Simulation summary

CuHg₂AlTe₄ (space group Pmn2₁, No. 31)
functional: perturbation theory (r2SCAN)
clamped-ion permittivity ε_∞ used for AMSET transport calculations: 10.7

MgZnTe2 (space group P-4m2), temperature: 300, mass of: Zn, mass: 112.4
functional: Boltzmann equation in r2SCAN+rVV10, with Zn's mass set to 112.4
relative coherence contribution to the lattice thermal conductivity at 300 K (BTE, r2SCAN, one element's mass changed): 1.00 %
four-phonon scattering fraction for heat-carrying modes at 300 K from the Boltzmann transport equation with r2SCAN and an altered atomic mass for one element: 20.0 %
mean free path above which phonons carry half of the heat at 300 K (Boltzmann transport equation, r²SCAN, altered mass for one element): 93.1 nm
a-axis lattice thermal conductivity κ_lat at 300 K with mass substitution on one element (r2SCAN, phonon BTE): 8.64 W/m-K
b-axis lattice thermal conductivity at 300 K (BTE, r2SCAN) with the atomic mass of one element changed: 8.64 W/m-K
κ_ph ∥ c (300 K, phonon BTE, DFT-r2SCAN, modified mass for one element): 7.00 W/m-K

lithium metaantimonate (101̄4) surface (space group R3c, No. 161)
functional: DFT (r2SCAN)
remark: may be polar
surface energy σ: 1.77 J/m2

BaZnS₂ (space group Pnma, No. 62)
functional: r2SCAN+rVV10
B_0: 56 GPa

Bi₂SbTe₃ (space group P3̄m1, No. 164)
functional: r2SCAN+rVV10, harmonic
minimum r2SCAN phonon frequency at cell-doubling zone-boundary points (negative if imaginary): 10 cm-1
r2SCAN wavenumber of the highest optical mode at Γ excluding the non-analytical term: 175 cm-1
softest optical mode frequency at the Γ point (r2SCAN, negative for an unstable mode): 15 cm-1
mean vibrational frequency from the r²SCAN functional: 85 cm-1
DFT-r2SCAN zero point energy: 15.8 meV/atom
ratio of upper to lower edge energy of the lowest-energy phonon gap with the r2SCAN meta-GGA (taken as 1 if gapless): 1

NbMoC (space group Fdd2, No. 43)
functional: r2SCAN+rVV10
principal plasma energy ratio ħω_p,mid/ħω_p,max: 0.89
flat-surface solar absorptance: 41 %
visible light transmittance of a film 10 nm thick: 19 %
LSPR quality factor −ε′/ε″ (λ = 633 nm): 0.00
optical reflectance for 633 nm light: 54 %
absolute reflectance anisotropy between polarizations at 633 nm: 3 points

BiTiNbO₆ (space group Pna2₁, No. 33)
functional: DFT (r2SCAN)
mass density: 6.67 g/cm³
energy above the lowest-energy combination of other phases: 12 meV/atom
cohesive energy: 6.02 eV atom⁻¹

LaMnSbO₆ (space group P3̄1c, No. 163)
functional: DFT (r2SCAN)
mass density: 5.75 g/cm³
energy above the lowest-energy combination of other phases: -40 meV/atom
cohesive energy: 5.40 eV atom⁻¹

Heusler ErAu₂In
functional: DFT (r2SCAN)
volume: 20.5 Å³/atom
lab value: volume = 20.21 Å³/atom (diffraction)

Ti₅C₃As₂ (space group R3̄m, No. 166)
functional: phonons alone in r2SCAN, at 300 K
electron λ_mfp(300 K): 3.2 nm
phonon contribution to the electrical resistivity at 300 K: 50.62 μΩ-cm

Sc₃GaO₆ (space group R3̄, No. 148), NSP calculation
functional: DFT (r2SCAN)
computed lowest direct bandgap: 5.06 eV

CaAg₁₀Zn₂ (space group C2/m, No. 12), NSP calculation
functional: DFT (r2SCAN)
mass density: 8.78 g/cm³
cohesive energy: 2.70 eV atom⁻¹
density of states at the Fermi energy: 0.30 per eV per atom